Simulation summary

Q: What does HSE06+D3(BJ) give for a neutral titanium-on-hafnium antisite defect (site 1 of 2) in Hf<sub>2</sub>Zr<sub>2</sub>TiSe<sub>10</sub> (space group P3m1) (supercell size: 45 atoms)?
A: The calculated widest gap near the Fermi level is 0.714 eV and the calculated gap between filled and empty levels is 0.714 eV.

Task: estimate the mTASK result for KIrS<sub>2</sub> (space group R-3m).
Answer: calculated widest gap near the Fermi level 2.192 eV and calculated gap between filled and empty levels 2.192 eV

Task: estimate the mTASK result for a neutral calcium-on-magnesium antisite defect (4-fold site) in CaMg<sub>2</sub>Al<sub>2</sub>N<sub>4</sub> (space group Cm) (supercell size: 27 atoms).
Answer: calculated widest gap near the Fermi level 4.031 eV and calculated gap between filled and empty levels 4.031 eV

Task: estimate the DFT-HSE06 result for a lead atom occupying a calcium lattice site in cubic CaSiO<sub>3</sub> perovskite (space group Pm-3m) (doped with 12.5% lead).
Answer: calculated widest gap near the Fermi level 5.536 eV and calculated gap between filled and empty levels 5.536 eV

Task: estimate the DFT-r2SCAN result for Pb substituting for Ge in Ni2GeO4 (space group Fd-3m) (1 in 4).
Answer: calculated widest gap near the Fermi level 0.538 eV and calculated gap between filled and empty levels 0.538 eV

Q: What does DFT (LDA) give for a neutral sulfur vacancy defect (site 6 of 7) in MgZn<sub>7</sub>S<sub>7</sub>Te (space group P1) (supercell size: 32 atoms)?
A: The calculated widest gap near the Fermi level is 1.097 eV and the calculated gap between filled and empty levels is 1.097 eV.

Task: estimate the BEEF-vdW result for SiO2 (space group Im-3m).
Answer: calculated widest gap near the Fermi level 5.026 eV and calculated gap between filled and empty levels 5.026 eV
As measured, SiO2 (phase not stated) has a band gap of 9.0 eV (indirect).

Q: What does PBE0-1/3 give for a cadmium atom occupying an aluminum lattice site (5-fold site) in Al<sub>2</sub>SiO<sub>5</sub> (space group Pnnm) (1-in-8 replacement)?
A: The calculated widest gap near the Fermi level is 5.013 eV, the calculated gap between filled and empty levels is 2.589 eV, the net spin moment of the cell is 1 μB and the largest spin moment on one atom is 0.280 μB.
Experiment gives undoped Al2SiO5 (andalusite, Pnnm) a band gap of 9.2 eV (300 K, normal-incidence specular reflectance).

Task: estimate the PBEsol+D3(BJ) result for Be<sub>3</sub>Zn<sub>3</sub>SeTe<sub>5</sub> (space group P3m1).
Answer: calculated widest gap near the Fermi level 1.019 eV and calculated gap between filled and empty levels 1.019 eV

Q: What does DFT-HSE06 give for a neutral chromium vacancy defect (4-fold site) in Cr<sub>3</sub>AgO<sub>8</sub> (space group P-1) (supercell size: 36 atoms) (remark: doubtful)?
A: The calculated widest gap near the Fermi level is 1.196 eV, the calculated gap between filled and empty levels is 1.196 eV, the net spin moment of the cell is 3 μB and the largest spin moment on one atom is 1.754 μB.

Q: What does DFT-HSE06 give for a vanadium atom occupying a hafnium lattice site in CaLa<sub>2</sub>HfO<sub>6</sub> (space group R3) (1-in-4 replacement)?
A: The calculated widest gap near the Fermi level is 2.935 eV, the calculated gap between filled and empty levels is 2.935 eV, the net spin moment of the cell is 1 μB and the largest spin moment on one atom is 0.841 μB.

Task: estimate the DFT-HSE06 result for P substituting for O (next to 1 Ti) in K2Ti2O5 (space group C2/m) (1 in 20) (remark: doubtful).
Answer: calculated widest gap near the Fermi level 1.579 eV

Task: estimate the DFT-HSE06 result for a neutral nitrogen vacancy defect (site 2 of 4) in ScAlN<sub>2</sub> (space group P2/m) (supercell size: 48 atoms) (remark: doubtful).
Answer: calculated widest gap near the Fermi level 1.113 eV

Task: estimate the HISS result for Re substituting for Ti in tetragonal SrTiO3 (space group I4/mcm) (1 in 8) (remark: doubtful).
Answer: calculated widest gap near the Fermi level 2.222 eV
Experiment gives undoped SrTiO3 (perovskite, I4/mcm) a band gap of 3.26 eV (single crystal, 3 K, optical absorption).

Q: What does DFT-HSE06 give for the neutral thallium self-interstitial in Li<sub>2</sub>TlBiCl<sub>6</sub> (space group R-3) (supercell size: 30 atoms)?
A: The calculated widest gap near the Fermi level is 2.141 eV, the calculated gap between filled and empty levels is 1.555 eV, the net spin moment of the cell is 1 μB and the largest spin moment on one atom is 0.385 μB.

Task: estimate the DFT-HSE06 result for an indium atom occupying an aluminum lattice site (next to 1 As and 3 P) in Al<sub>3</sub>B<sub>2</sub>P<sub>4</sub>As (space group Cm) (1-in-21 replacement) (remark: doubtful: the cell isn't fully relaxed).
Answer: calculated widest gap near the Fermi level 1.216 eV and calculated gap between filled and empty levels 1.216 eV

Q: What does DFT-HSE06 give for In<sub>3</sub>Al<sub>3</sub>As<sub>4</sub>Sb<sub>2</sub> (space group P2)?
A: The calculated widest gap near the Fermi level is 1.182 eV and the calculated gap between filled and empty levels is 1.182 eV.

Q: What does r2SCAN+D4 give for an isolated sheet of HgGaTeI?
A: The calculated widest gap near the Fermi level is 2.008 eV and the calculated gap between filled and empty levels is 2.008 eV.

Q: What does HISS give for the neutral manganese self-interstitial in KMnCl<sub>3</sub> (space group P2<sub>1</sub>/m) (supercell size: 30 atoms) (remark: not the ground state)?
A: The calculated widest gap near the Fermi level is 2.098 eV, the calculated gap between filled and empty levels is 1.461 eV, the net spin moment of the cell is 33 μB and the largest spin moment on one atom is 4.546 μB.

Q: What does DFT-HSE06 give for In3SbS6 (space group P21/m)?
A: The calculated widest gap near the Fermi level is 2.317 eV and the calculated gap between filled and empty levels is 2.317 eV.

Task: estimate the DD-r2SCANH result for a neutral magnesium vacancy defect (next to 4 S) in MgZn<sub>2</sub>S<sub>2</sub>Se (space group P3m1) (supercell size: 48 atoms).
Answer: calculated widest gap near the Fermi level 2.666 eV, calculated gap between filled and empty levels 0.445 eV and largest spin moment on one atom 0.304 μB

Q: What does HSE06+D3(BJ) give for the neutral gallium self-interstitial in In<sub>5</sub>GaSe<sub>4</sub>S<sub>2</sub> (space group P3m1) (supercell size: 36 atoms)?
A: The calculated widest gap near the Fermi level is 1.237 eV and the calculated gap between filled and empty levels is 0.000 eV.

Task: estimate the HSE06@PBE result for a neutral tin-on-germanium antisite defect in Sn<sub>2</sub>GeSi<sub>5</sub> (space group Cmm2) (supercell size: 32 atoms).
Answer: calculated widest gap near the Fermi level 0.543 eV and calculated gap between filled and empty levels 0.543 eV

Task: estimate the B1WC result for B3 MgTe.
Answer: calculated widest gap near the Fermi level 3.377 eV and calculated gap between filled and empty levels 3.377 eV
Experimentally, MgTe (F-43m) has a band gap of 3.5 eV (quoted in the Experimental column of Table 1).

Task: estimate the DFT-HSE06 result for a neutral indium vacancy defect in Cs<sub>2</sub>RbInI<sub>4</sub> (space group P2/m) (supercell size: 32 atoms).
Answer: calculated widest gap near the Fermi level 3.242 eV, calculated gap between filled and empty levels 0.000 eV, net spin moment of the cell 1 μB and largest spin moment on one atom 0.170 μB

Task: estimate the HSE06+D3(BJ) result for In<sub>2</sub>Ga<sub>2</sub>S<sub>3</sub>Se<sub>3</sub> (space group Cm).
Answer: calculated widest gap near the Fermi level 0.943 eV and calculated gap between filled and empty levels 0.943 eV

Q: What does TASK give for a magnesium atom occupying an aluminum lattice site (site 3 of 8) in Al<sub>8</sub>PAs<sub>5</sub>Sb<sub>2</sub> (space group Cm) (1-in-24 replacement)?
A: The calculated widest gap near the Fermi level is 1.600 eV and the calculated gap between filled and empty levels is 0.000 eV.

Task: estimate the DFT-r2SCAN result for a strontium atom occupying a calcium lattice site in brownmillerite Ca<sub>2</sub>Al<sub>2</sub>O<sub>5</sub> (1-in-8 replacement).
Answer: calculated widest gap near the Fermi level 4.256 eV and calculated gap between filled and empty levels 4.256 eV

Q: What does PBEsol+D3(BJ) give for a gallium atom occupying a cadmium lattice site (site 3 of 3) in MgCd<sub>6</sub>Te<sub>7</sub> (space group Cm) (1-in-12 replacement)?
A: The calculated widest gap near the Fermi level is 0.539 eV and the calculated gap between filled and empty levels is 0.000 eV.

Task: estimate the DFT-r2SCAN result for a phosphorus atom occupying an oxygen lattice site (next to 2 Sn) in Ruddlesden-Popper Ba<sub>2</sub>SnO<sub>4</sub> (space group I4/mmm) (1-in-20 replacement).
Answer: calculated widest gap near the Fermi level 1.459 eV and calculated gap between filled and empty levels 0.701 eV

Q: What does evGW@r2SCAN give for a rhenium atom occupying a germanium lattice site in Ge<sub>2</sub>N<sub>2</sub>O (space group Cmc2<sub>1</sub>) (doped with 25% rhenium) (remark: doubtful)?
A: The calculated widest gap near the Fermi level is 1.778 eV.

Q: What does GW (G₀W₀@r2SCAN) give for a tin atom occupying a germanium lattice site in GeSiO<sub>4</sub> (space group I-4) (1-in-5 replacement)?
A: The calculated widest gap near the Fermi level is 7.542 eV and the calculated gap between filled and empty levels is 7.542 eV.